Computed values

Cd5HgSTe5 in Cm, monoclinic was studied in PET-OMat-S (machine-learned potential) (remark: without LO-TO splitting), where its highest Γ-point phonon frequency equals 227 cm-1.
Within PBEsol, ordered CdS0.5Se0.5 in P-4m2, tetragonal (biaxially strained by +3% in the (001) plane) is found to have a lowest ω_opt(Γ) (< 0 if imaginary) of 46.73 cm-1.
ordered Zr0.75Hf0.25O2 in R-3m, rhombohedral was studied in rSCAN, where its computed E_gap equals 3.9 eV.
NaF in Pm-3m was studied in r2SCAN, where its m_h* (harmonic average over directions) equals 2.532 mₑ.
CdZnTe2 in Pmm2 (+1.5% biaxial strain in the (001) plane) was studied in PBE, where its electron effective mass m* equals 0.06 mₑ.
WMoSSe3 in P3m1, trigonal (biaxially strained by -2.25% in the (0001) plane) was studied in PET-MAD-S 1.6+D3(BJ) (machine-learned potential), where its volume equals 19 Å3/atom.
Within PET-OMat-S (machine-learned potential), V2Nb3Ta2C7 in R3m (-3% uniaxial strain along [0001]) is found to have an energy difference ΔE with respect to the unstrained lattice of 11.82 meV atom⁻¹ and a longitudinal stress in uniaxial tension (+) or compression (−) of -11.54 GPa.
Within PET-OMat-S (machine-learned potential), hexagonal Pd2Ge in P-62m (+4.5% biaxial strain in the (10-10) plane) is found to have an energy difference ΔE with respect to the unstrained lattice of 19.58 meV atom⁻¹ and a mean in-plane stress (negative in compression) of 4.222 GPa.
PdNi3Sn2Si2 in Pm, monoclinic was studied in PBEsol, where its electronic DOS in a window of about ±0.2 eV centered on the Fermi energy equals 0.425 states/eV per atom.
Measurements on ZnSe (F-43m) find a band gap of 2.7 eV (bulk). Within PBEsol, sphalerite ZnSe is found to have a computed E_gap of 1.2 eV.
When LiMnPO4 (olivine, Pnma) is measured, the ordered moment is 4.29 μB (for Mn). Within revPBE, LiMnPO4 in P-421m, tetragonal (remark: not the ground state) is found to have a largest local spin magnetic moment μ_spin of 4.632 μB and an E − E(I-4 ordering) of 30.97 meV atom⁻¹.
rock-salt GaN in Fm-3m was studied in GFN1-xTB (tight binding), where its energy relative to wurtzite equals 381.6 meV atom⁻¹.
Within PW91, In6P3As2Sb in P-4m2, tetragonal is found to have a computed E_gap of 0.0 eV.
V2CSi in Pmmn, orthorhombic (P = 3 GPa) was studied in PBEsol (remark: doubtful: it relaxed to a cell whose proportions differ from the given one's by over 8%), where its electronic DOS in a window of about ±0.2 eV centered on the Fermi energy equals 0.758 states/eV per atom.
Within EAM (force field), Co9Ag in Amm2, orthorhombic is found to have a lowest ω_opt(Γ) (< 0 if imaginary) of 119.3 cm-1.
In2GaAl2P5 in R3m, rhombohedral was studied in r2SCAN, where its computed minimum direct band gap equals 1.551 eV.
TiS2 in P-3m1 (+1.5% biaxial strain in the (0001) plane) was studied in LDA, where its ⟨v_F⟩ equals 3.512 10⁵ m/s, its energy difference ΔE with respect to the unstrained lattice equals 4.218 meV atom⁻¹ and its mean in-plane stress (negative in compression) equals 2.650 GPa.
CaEu2Al3Si3 in P63/mmc, hexagonal was studied in PBE+U, where its net magnetization equals 1.6 Bohr magnetons per atom.
Within PBEsol, Fe5CoNi2B8 in Pm, monoclinic is found to have a volume of 8 Å3/atom.
BaCa2S3 in P-3m1, trigonal was studied in PET-OMat-S (machine-learned potential), where its elastic constant C44 equals 38.38 GPa.
Within SCAN, MgAl2ZrO6 in P4/mmm, tetragonal is found to have an electron effective mass m* of 0.71 mₑ.
Mg2MnTa2O8 in C2/c, monoclinic was studied in r2SCAN, where its net magnetization equals 0.0 Bohr magnetons per atom.
ordered Hg0.5Zn0.5Te in P-4m2, tetragonal (-3% [001] uniaxial strain) was studied in PBE, where its lattice parameter a equals 4.566 Å, its length of lattice vector c equals 6.239 Å, its density equals 6.652 g cm⁻³, its ⟨d_NN⟩ equals 2.728 Å, its minimum first-shell coordination distance d_min of Te equals 2.689 Å and its d_max from Te to its first coordination shell equals 2.847 Å.
CuAlO2 in P3m1, trigonal was studied in PBEsol, where its ⟨v_F⟩ equals 1.150 10⁵ m/s.
ScMoN3 in P4mm, tetragonal was studied in PET-OMat-S (machine-learned potential), where its lowest ω_opt(Γ) (< 0 if imaginary) equals -100.6 cm-1.
A sheet of NbTe2 was studied in SevenNet-l3i5 (machine-learned potential), where its heat of formation equals -0.5 eV/atom.
In experiments on Te (P3221), the volume is 34.00 Å³/atom (diffraction). Within PBEsol+D3(BJ), trigonal Te in P3221 is found to have a volume of 30 Å3/atom.
Within PBEsol, In2CS in P3m1, trigonal (biaxially strained by -1% in the (0001) plane) is found to have an energy difference ΔE with respect to the unstrained lattice of 2.522 meV atom⁻¹ and a mean in-plane stress (negative in compression) of -1.890 GPa.
Experimentally, unstrained SiC (F-43m) has a volume of 10.35 Å³/atom (diffraction). Within PBEsol, zincblende SiC (biaxially strained by -3% in the (110) plane) is found to have a volume of 10 Å3/atom.
MgPb4Se2Te3 in I-4m2, tetragonal was studied in r2SCAN+SOC, where its computed minimum direct band gap equals 0.636 eV.
Within r2SCAN, rocksalt GeS in Fm-3m, cubic is found to have a v_L (polycrystal) of 5.563 km/s, an isotropic aggregate V_S of 3.420 km/s and a Debye temperature Θ_D from the average sound velocity of 416.7 K.
Within SevenNet-l3i5 (machine-learned potential), Ti7NiSi8 in Cm, monoclinic (remark: without LO-TO splitting) is found to have a highest Γ-point phonon frequency of 466 cm-1.